{"compound": "AlInN2", "space_group": "P3m1, no. 156", "method": "AK13", "hole effective mass (harmonic mean over directions) [m0]": 0.658}
{"compound": "L11 CuPt", "system": "-1.5% uniaxial strain along [11-20]", "method": "LDA", "volume [Å3/atom]": 13.1}
{"compound": "Zn3LiKO4", "space_group": "Cm, no. 8", "method": "LDA", "hole effective mass (harmonic mean over directions) [m0]": 1.067}
{"compound": "In2SnGeGa2Se6", "space_group": "Amm2", "system": "+2.25% biaxial strain in the (001) plane", "method": "HSE06", "electronic DOS in a window of about ±0.4 eV centered on the Fermi energy [states/eV per atom]": 0.345}
{"compound": "Zn2PbSrO2S2", "space_group": "P3m1, no. 156", "system": "+2.4% uniaxial strain along [11-20], other dimensions held", "method": "HSE06", "calculated bandgap [eV]": 3.26}
{"compound": "Al3Ga2AsSb4", "space_group": "Cm, no. 8", "system": "+1% uniaxial strain along [010]", "method": "PET-OMat-S (machine-learned potential)", "volume [Å3/atom]": 29.0}
{"compound": "C6Cl4S4", "space_group": "P21/c", "system": "+1.2% uniaxial strain along [001]", "method": "SevenNet-l3i5+D3(BJ) (machine-learned potential)", "remark": "doubtful: it relaxed to a cell whose proportions differ from the given one's by over 8%", "volume [Å3/atom]": 19.5}
{"compound": "Cu4Ti3", "space_group": "I4/mmm, no. 139", "method": "r²SCAN", "electronic DOS in a window of about ±0.2 eV centered on the Fermi energy [states/eV per atom]": 0.398, "spin polarization P close to the Fermi level [%]": -6.11, "largest atomic spin magnetic moment [μ_B]": 0.388, "experimental value": "ordered moment = 0.17 μB (single crystal, for Ti, 5 K, single-crystal neutron diffraction)"}
{"compound": "Sn2ScNaO6", "space_group": "P4/mmm, no. 123", "method": "HSEsol", "calculated min. direct gap [eV]": 3.989}
{"compound": "AsOFCl2", "space_group": "P2_1/c, no. 14", "system": "at 2 GPa", "method": "r²SCAN+D3(BJ)", "CBM effective mass [m0]": 0.85}
{"compound": "Pt7Nb2", "space_group": "C2/m, no. 12", "method": "OFR2", "remark": "doubtful: it includes the strain energy of another functional's geometry", "formation enthalpy [eV per atom]": -0.34}
{"compound": "CoAg", "space_group": "P4/nmm", "system": "on the lattice of CoPt", "method": "LDA", "electronic DOS in a window of about ±0.2 eV centered on the Fermi energy [states/eV per atom]": 0.738, "mean Fermi speed [10⁵ m/s]": 3.515, "spin polarization P close to the Fermi level [%]": -47.80, "largest atomic spin magnetic moment [μ_B]": 1.519, "magnetocrystalline anisotropy energy (MAE, easy axis positive) [meV/atom]": -0.108, "magnetocrystalline anisotropy constant K (K > 0 for an easy axis) [MJ/m³]": -1.371}
{"compound": "Ni5Fe2Cr", "space_group": "I4/mmm, no. 139", "system": "-1% biaxial strain in the (001) plane", "method": "SCAN+rVV10", "magnetic moment per atom [μ_B/atom]": 1.36}
{"compound": "ZrTe5", "space_group": "Cmcm, no. 63", "system": "-1.5% uniaxial strain along [001]", "method": "LDA", "strain-induced change in total energy [meV/atom]": 1.619, "applied uniaxial stress (σ > 0 for tension) [GPa]": -1.108}
{"compound": "FeSn2", "space_group": "Fddd", "system": "spins ferromagnetic", "method": "AM05", "calculated bandgap [eV]": 0.00}
{"compound": "Al3Au3Zr2Sc", "space_group": "Amm2, no. 38", "method": "PBEsol+SOC", "formation enthalpy [eV per atom]": -0.76}
{"compound": "rock-salt NbC", "space_group": "Fm-3m, no. 225", "system": "+3.38% shear strain between [110] and [001]", "method": "r²SCAN", "strain-induced change in total energy [meV/atom]": 7.062, "shearing stress [GPa]": 6.083}
{"compound": "AuSnBi", "space_group": "C2", "method": "TM", "volume [Å3/atom]": 26.2}
{"compound": "A15 V3Pt", "space_group": "Pm-3n", "system": "-3% uniaxial strain along [111]", "method": "LDA", "electronic DOS in a window of about ±0.2 eV centered on the Fermi energy [states/eV per atom]": 1.425}
{"compound": "CoSn2", "space_group": "I4/mcm", "system": "+1% uniaxial strain along [100]", "method": "r²SCAN", "electronic DOS in a window of about ±0.2 eV centered on the Fermi energy [states/eV per atom]": 0.449, "strain-induced change in total energy [meV/atom]": 1.047, "applied uniaxial stress (σ > 0 for tension) [GPa]": 2.002}
{"compound": "BeCd3SeTe3", "space_group": "Cm", "method": "HISS", "calculated min. direct gap [eV]": 1.967}
{"compound": "anti-ReO3 Cu3N", "method": "PBEsol", "bulk elastic modulus [GPa]": 133, "experimental value": "bulk modulus = 114 GPa (powder, synchrotron X-ray diffraction in a diamond anvil cell)"}
{"compound": "Al2Ga4InSb7", "space_group": "R3m, no. 160", "method": "MACE-MPA-0 (machine-learned potential)", "second-order elastic constant C44 [GPa]": 20.51, "Poisson's ratio (Hill)": 0.288, "hardness (Vickers, empirical estimate) [GPa]": 3.588, "longitudinal wave velocity of the polycrystalline aggregate [km/s]": 3.986, "isotropic aggregate V_S [km/s]": 2.175, "elastic Debye temperature θ_D [K]": 230.6}
{"compound": "MnScNa2O4", "space_group": "P2/m, no. 10", "method": "MACE-MPA-0 (machine-learned potential)", "volume [Å3/atom]": 11.6}
{"compound": "YLuCr2O8", "space_group": "I-4m2", "system": "no spin", "method": "PBEsol", "volume [Å3/atom]": 12.7}
{"compound": "Ni4TiZrTe6", "space_group": "Pm, no. 6", "method": "r²SCAN+rVV10", "electronic DOS in a window of about ±0.4 eV centered on the Fermi energy [states/eV per atom]": 0.770}
{"compound": "Ga12Nb", "space_group": "Im-3, no. 204", "method": "BEEF-vdW", "volume [Å3/atom]": 18.5}
{"compound": "ZrHf3As4O2", "space_group": "Amm2, no. 38", "method": "vdW-DF3-opt1", "electronic DOS in a window of about ±0.2 eV centered on the Fermi energy [states/eV per atom]": 0.144}
{"compound": "AgCo4WNb2", "space_group": "Pmmm, no. 47", "system": "+1.5% uniaxial strain along [100]", "method": "r²SCAN", "electronic DOS in a window of about ±0.2 eV centered on the Fermi energy [states/eV per atom]": 0.841, "strain-induced change in total energy [meV/atom]": 1.395, "applied uniaxial stress (σ > 0 for tension) [GPa]": 2.420}
{"compound": "Mo4ZrHfO16", "space_group": "C2, no. 5", "system": "at 5 GPa", "method": "GLLB-SC", "remark": "doubtful", "CBM effective mass [m0]": 2.36}
{"compound": "Sc5In3", "space_group": "P63/mcm", "method": "PBEsol", "formation enthalpy [eV per atom]": -0.40}
{"compound": "Kr", "space_group": "Fm-3m, no. 225", "method": "LDA", "volume [Å3/atom]": 37.7}